Simulation summary

At the HSE06 level, rubidium telluride (Rb2Te) (#225) shows a calculated smallest direct gap of 3.151 eV. According to PBEsol+U, ilmenite-type ZnSiO3 (R-3) has a calculated smallest direct gap of 5.104 eV. At the HSE06 level, TiHfSi2O8 (#47) shows a calculated smallest direct gap of 3.125 eV. At the PBE+D3(BJ) level, PbSnP2 (P3m1) shows a calculated smallest direct gap of 0.765 eV. According to PW91, delafossite copper indium oxide (#166) has a calculated smallest direct gap of 0.620 eV. At the PBE level, orthorhombic tridymite (silica) (#20) (under uniaxial strain of -1.2% in the [100] direction) shows a calculated smallest direct gap of 5.561 eV. Measurements on unstrained SiO2 (P42/mnm) find an optical gap of 8.75 eV (single crystal, 290 K, optical absorption threshold). At the GFN1-xTB (tight binding) level, 14H-silicon carbide shows a calculated smallest direct gap of 2.873 eV. In experiments on SiC (3C, F-43m), the smallest direct gap is 6.0 eV (298 K). At the HSE06@PBE level, SbPO5 (#15) (+3.6% [010]/[100] shear strain) shows a calculated smallest direct gap of 4.921 eV.